DFT results

Calculations on tetragonal AsB2P (I-42d) ((100) plane strained biaxially by -0.8%) with PBEsol on HSE06 bands + spin-orbit coupling yield a directionally averaged electron mobility at 300 K of 1812 cm² V⁻¹ s⁻¹, a mean μe in the strained plane at 300 K of 1448 cm² V⁻¹ s⁻¹, an electron mobility perpendicular to the strained plane at 300 K of 2541 cm² V⁻¹ s⁻¹, a μh (300 K, directional average) of 2073 cm² V⁻¹ s⁻¹, a μh (strain-plane average, 300 K) of 1881 cm² V⁻¹ s⁻¹ and a p-type carrier mobility at 300 K, perpendicular to the plane of applied strain of 2457 cm² V⁻¹ s⁻¹. With PBEsol on HSE06 bands + spin-orbit coupling, we obtain for hawleyite (cadmium monosulfide) (-0.75% uniaxial strain parallel to [111]) a directionally averaged electron mobility at 300 K of 419.3 cm² V⁻¹ s⁻¹, an electron mobility along the stress direction at 300 K of 413.7 cm² V⁻¹ s⁻¹, a mean electron mobility transverse to the applied stress at 300 K of 422.1 cm² V⁻¹ s⁻¹, a μh (300 K, directional average) of 32.76 cm² V⁻¹ s⁻¹, a hole mobility parallel to the applied stress at 300 K of 50.76 cm² V⁻¹ s⁻¹ and an average hole mobility perpendicular to the stress at 300 K of 23.76 cm² V⁻¹ s⁻¹. In the lab, unstrained CdS (P63mc) shows a hole mobility of 0.005 m²/(V s), or 50 cm²/(V s) (300 K, pure). In the lab, unstrained CdS (sphalerite, F-43m) shows an electron mobility of 20 cm²/(V s). Calculations on h-MgO (P63/mmc) (-1.5% biaxial strain in the (11-20) plane) with PBEsol on HSE06 bands + spin-orbit coupling yield a directionally averaged electron mobility at 300 K of 316.2 cm² V⁻¹ s⁻¹, a mean μe in the strained plane at 300 K of 309.2 cm² V⁻¹ s⁻¹ and an electron mobility perpendicular to the strained plane at 300 K of 330.2 cm² V⁻¹ s⁻¹. When unstrained MgO (rocksalt, Fm-3m) is measured, the electron mobility is 10 cm²/(V s) (300 K, Hall mobility). Calculations on tetragonal Al4AsNP2 (P-4m2) with PBEsol on HSE06 bands + spin-orbit coupling yield a directionally averaged electron mobility at 300 K of 923.3 cm² V⁻¹ s⁻¹, an electron mobility in the ab plane at 300 K of 897.8 cm² V⁻¹ s⁻¹, an electron mobility along the c axis at 300 K of 974.3 cm² V⁻¹ s⁻¹, a μh (300 K, directional average) of 62.12 cm² V⁻¹ s⁻¹, a hole drift mobility μp (⊥ c, T = 300 K) of 81.54 cm² V⁻¹ s⁻¹ and a μh,c (300 K) of 23.27 cm² V⁻¹ s⁻¹. With PBEsol on HSE06 bands + spin-orbit coupling, we obtain for 4H-stannic sulfide (-1.2% uniaxial strain parallel to [11-20]) a directionally averaged electron mobility at 300 K of 100.6 cm² V⁻¹ s⁻¹, an electron mobility along the stress direction at 300 K of 89.24 cm² V⁻¹ s⁻¹, a mean electron mobility transverse to the applied stress at 300 K of 106.2 cm² V⁻¹ s⁻¹, a μh (300 K, directional average) of 15.49 cm² V⁻¹ s⁻¹, a hole mobility parallel to the applied stress at 300 K of 29.62 cm² V⁻¹ s⁻¹ and an average hole mobility perpendicular to the stress at 300 K of 8.422 cm² V⁻¹ s⁻¹. In the lab, unstrained SnS2 (P-3m1) shows an electron mobility of 51.5 cm²/(V s) (295 K, Hall mobility, highest value in a review's table). Calculations on rhombohedral InGaZnO4 (indium gallium zinc oxide) (R3m) (P = 16 GPa) with PBEsol on HSE06 bands + spin-orbit coupling yield a directionally averaged electron mobility at 300 K of 299.9 cm² V⁻¹ s⁻¹, an electron mobility in the ab plane at 300 K of 318.6 cm² V⁻¹ s⁻¹ and an electron mobility along the c axis at 300 K of 262.5 cm² V⁻¹ s⁻¹. Experiment gives InGaZnO4 (amorphous) an electron mobility of 10 cm²/(V s) (Hall mobility, low-quality film (low laser fluence), annealed at 400 C), an electron mobility of 20.8 cm²/(V s) (7.7e+19 carriers per cm³, 298 K, Hall mobility, n-type, nominal target composition, film Zn content differs, van der Pauw) and an electron mobility of 10 cm²/(V s) (298 K, film deposited at room temperature). Calculations on tetragonal ordered Sc0.5Al0.5N (P4/mmm) (P = 4 GPa) with PBEsol on HSE06 bands + spin-orbit coupling (remark: doubtful: the result may have an error that comes from the set-up or the analysis) yield a directionally averaged electron mobility at 300 K of 534.5 cm² V⁻¹ s⁻¹, an electron mobility in the ab plane at 300 K of 766.1 cm² V⁻¹ s⁻¹ and an electron mobility along the c axis at 300 K of 71.25 cm² V⁻¹ s⁻¹. Calculations on GeSi3 (P-6m2) (-2% biaxial strain in the (0001) plane) with PBEsol on HSE06 bands + spin-orbit coupling yield a directionally averaged electron mobility at 300 K of 304.3 cm² V⁻¹ s⁻¹, a mean μe in the strained plane at 300 K of 390.0 cm² V⁻¹ s⁻¹, an electron mobility perpendicular to the strained plane at 300 K of 132.8 cm² V⁻¹ s⁻¹ and a p-type carrier mobility at 300 K, perpendicular to the plane of applied strain of 1451 cm² V⁻¹ s⁻¹.